Computed values

Sn2SiGe [Imm2] was studied in hybrid DFT (HSE06) (remark: doubtful: the step to a band edge, which was taken from another method's bands, may not hold here), where its calculated band gap equals 0.00 eV.

A (110)-oriented film of LaSe (lanthanum monoselenide) (about 8 Å thick) was studied in optB88-vdW, where its N(E) within ~0.2 eV of EF equals 0.613 states/eV per atom.

Within DFT-PBE, the (110) surface of YCu [Pm-3m] (12.3 Å film) is found to have a N(E) within ~0.2 eV of EF of 0.797 states/eV per atom.

A N(O) center (site 2 of 3) in GeSi2O6 [C2] (16.7% N) was studied in DFT-PBEsol, where its unit cell dimension a equals 8.851 angstrom, its b equals 4.884 angstrom, its c lattice constant equals 5.506 angstrom, its doped-site bond distance d_avg, averaged over the 2 nearest neighbours equals 1.765 angstrom and its ΔV_atom/V_atom equals 0.995 %.

Within HSE06@PBE, a (010) slab of Ge3SSeTe [Cm] (8.0 Å film) is found to have a valence band maximum below the vacuum level of 5.18 eV.

Within PET-MAD-S 1.6 (machine-learned potential), In4GaP3Sb2 [R3m] is found to have a C44 of 24.36 GPa, a Poisson's ratio (Voigt–Reuss–Hill average) of 0.296, a Vickers hardness predicted by an empirical model of 3.839 GPa, a longitudinal wave speed cL in a polycrystal of 4.146 km s⁻¹, an aggregate shear-wave velocity VS of 2.231 km s⁻¹ and an elastic Debye temperature θD of 243.8 K.

Within HSE06@PBE, an isolated sheet of Ga3Te2Se [C2/m] (1 layer) is found to have a valence band maximum below the vacuum level of 5.50 eV.

An isolated sheet of Hf2ZrSe2S3Te was studied in DFT (LDA) (remark: doubtful: it includes the strain energy of another functional's geometry), where its mixing enthalpy ΔH_mix with respect to Hf2ZrS5Te and Hf2ZrSe5Te in the same 2D structure equals -2.112 meV atom⁻¹.

An isolated sheet of bulk Janus 3R-MoSSe (2 layers) was studied in HSEsol, where its calculated band gap equals 1.44 eV. As measured, MoSSe (Janus 1H monolayer, P3m1) has an optical gap of 1.75 eV (monolayer, 77 K, photoluminescence).

Within vdW-DF-cx, an isolated sheet of tetragonal tin monoxide (2 layers) is found to have a valence band maximum below the vacuum level of 4.41 eV. In the lab, SnO (P4/nmm) shows an ionisation energy of 4.65 eV (film, p-type, measured in air, photoelectron spectroscopy in air).

Within DFT-PBEsol, an Ag(Cu) center in fcc copper (1 in 27) is found to have a substitutional energy of 0.45 eV.

Within DFT-PBE, a (110) slab of NiCoPtAl3 [P4mm] (4.1 Å film) is found to have a mean NN distance of 2.487 angstrom, a distance between the top and bottom atomic planes of the slab of 2.216 angstrom and a closest atom–atom distance of 2.458 angstrom.

Within DFT-PBEsol, the (11-20) surface of InGa2Sb2Bi [P3m1] (4.5 Å film) is found to have a surface energy σ of 0.38 J m-2.

Within DFT-PBE, a (101) slab of tetragonal Ba122 (3.8 Å film) (remark: doubtful) is found to have a N(E) within ~0.2 eV of EF of 1.015 states/eV per atom.

An isolated sheet of BiSb5Te9 [Cm] (1 layer) was studied in DFT (LDA), where its calculated minimum direct band gap equals 0.927 eV.

Within DFT-PBEsol, ordered Ta0.5Nb0.5P [Imm2] is found to have a N(E) within ~0.4 eV of EF of 0.247 states/eV per atom.